First-principles data

YNi3Al2 (P6/mmm, #191) / DFT-r2SCAN / interband ε2 (3 eV) 9.4 / interband ε2 (5 eV) 6.4
Y2Zn (I4/mmm, #139) / DFT-r2SCAN / colour CIELAB (L*) 75 / colour CIELAB (a*) -1 / colour CIELAB (b*) -1 / colour CIELAB (C*) 1
Cr4InGaC2 (P-6m2, #187) / DFT-r2SCAN / nearest neighbours (Cr–C) 2.01 Å / nearest neighbours (Cr–Ga) 2.70 Å / nearest neighbours (Cr–In) 2.91 Å
HfZrPd3 (C2/m) / DFT-r2SCAN / volume 17.5 Å³/atom
K3NaZr2Te6 (C2/m) / r2SCAN+rVV10 / volume 33.2 Å³/atom
CaY2HfAs4 (P2/m, #10) / DFT-r2SCAN / formation energy -1.53 eV/atom
BaSn2GeBr8 (P2/m) / r2SCAN+rVV10 shifted to the HSE06 gap / calculated onset above band gap 0.47 eV / onset of direct absorption at 10 per μm 2.98 eV / direct absorption at 589 nm 0.00 per μm / efficiency of an ideal solar cell 0.5 μm thick by direct absorption 5.3 %
orthorhombic copper germanium selenide (Imm2, #44) / DFT-HSE06 / calculated least direct gap 0.09 eV [measured: band gap 0.78 eV]
Ca8PtZn2 (C2/m, #12) / DFT-r2SCAN / states at Fermi level with spin-orbit coupling 1.04 per eV per atom / cohesive energy with spin-orbit coupling 2.52 eV/atom
CsInP2Se7 (C2, #5) / r2SCAN+rVV10 / electron effective mass 1.00 m_e
Ca3AsP (C2/c) / r2SCAN+rVV10 / field gradient Vzz (P) 2.07 ×10²¹ V/m² / field gradient's asymmetry (P) 0.57
Ca12Zn5In (Immm, #71) / DFT-r2SCAN / magnetic moment 0.01 μB/atom
YFe6Co6 (Immm, #71) / DFT-r2SCAN / magnetic moment 2.04 μB/atom
CaY2Rh3 (P4/mmm, #123) / DFT-r2SCAN / electrons per atom (filled shells, Y 4d) 2.0 / band centre from the Fermi level (filled shells, Y 4d) -2.36 eV / electrons per atom (filled shells, Rh 4d) 8.6 / band centre from the Fermi level (filled shells, Rh 4d) -2.09 eV
YNb4N6 (Cmcm, #63) / DFT-r2SCAN / colour CIELAB (L*) 77 / colour CIELAB (a*) 4 / colour CIELAB (b*) 22 / colour CIELAB (C*) 22
Ba2SrFe2O6 (I4/mmm, #139) / DFT-HSE06 / calculated least direct gap 3.50 eV
CsCa3Cu4Cl12 (R32, #155) / r2SCAN+U+rVV10 / field gradient Vzz (Cs) 1.72 ×10²¹ V/m² / field gradient's asymmetry (Cs) 0.00 / quadrupole coupling size (Cs) 0.143 MHz / highest NQR line (Cs) 0.031 MHz / field gradient Vzz (Ca) -0.27 ×10²¹ V/m² / field gradient's asymmetry (Ca) 0.74
Sc5Zn2Bi (I4/mcm) / DFT-r2SCAN / width of hyperbolic range 0.00 eV / mean interband ε2 from 800 to 2500 nm 38
Rb3KTl2I6 (C2/m) / r2SCAN+rVV10 / electrons per atom (filled shells, Tl 6p) 0.9 / electrons per atom (filled shells, I 5p) 5.6 / band centre from the valence band top (filled shells, I 5p) -0.98 eV
K2NpGeSe4 (P2/m, #10) / r2SCAN+rVV10 / calculated least direct gap 0.87 eV / calculated band gap with spin-orbit coupling 0.80 eV
KSrCrF6 (P-31c) / r2SCAN+U / volume 16.9 Å³/atom
TlCoFe2Br8 (P1) / r2SCAN+U+rVV10 / electron mass (at 5° from [1−10]) 3.3 m_e / electron mass (at 6° from [110]) 11 m_e
Y3Mg3Zn2Al (P-62m) / DFT-r2SCAN / width of hyperbolic range 0.00 eV / mean interband ε2 from 800 to 2500 nm 35
UCo2Ge2 (I4/mmm) / DFT-r2SCAN / nearest neighbours (Co–Ge) 2.34 Å / nearest neighbours (U–Co) 3.13 Å
C8H9ClO2 (Pnma, #62) / r2SCAN+rVV10 / electrons per atom (filled shells, C 2p) 2.7 / band centre from the valence band top (filled shells, C 2p) -5.44 eV / electrons per atom (filled shells, H 1s) 0.6 / band centre from the valence band top (filled shells, H 1s) -5.77 eV / electrons per atom (filled shells, O 2p) 4.1 / band centre from the valence band top (filled shells, O 2p) -4.88 eV
Tl2PoCl6 (P21/c, #14) / r2SCAN+rVV10 / nearest neighbours (Po–Cl) 2.60 Å / nearest neighbours (Tl–Cl) 3.25 Å
La2MoO6 (C2/c, #15) / DFT-r2SCAN / mean Bader charge (La) 2.20 e / mean Bader charge (Mo) 2.78 e / mean Bader charge (O) -1.20 e
BaAg2In3 (Cmcm, #63) / DFT-r2SCAN / colour CIELAB (L*) 83 / colour CIELAB (a*) 0.00 / colour CIELAB (b*) -2 / colour CIELAB (C*) 2
Cu3Sn4 (C2/m, #12) / DFT-r2SCAN / absorption of a small sphere in water (400 to 700 nm) 10 μm²/μm³ / absorption of a small sphere in water (700 to 1350 nm) 2.1 μm²/μm³
CaCuScTe3 (Pnma, #62) / DFT-HSE06 / calculated band gap 0.99 eV
MnSc2S4 (Fd-3m) / r2SCAN with spin–orbit coupling / magnetic anisotropy constant 0.038 MJ/m³ / magnetic anisotropy energy 0.035 meV per magnetic atom
Ba2LaGeSe5 (Cmc21) / r2SCAN+rVV10 / formation energy -1.82 eV/atom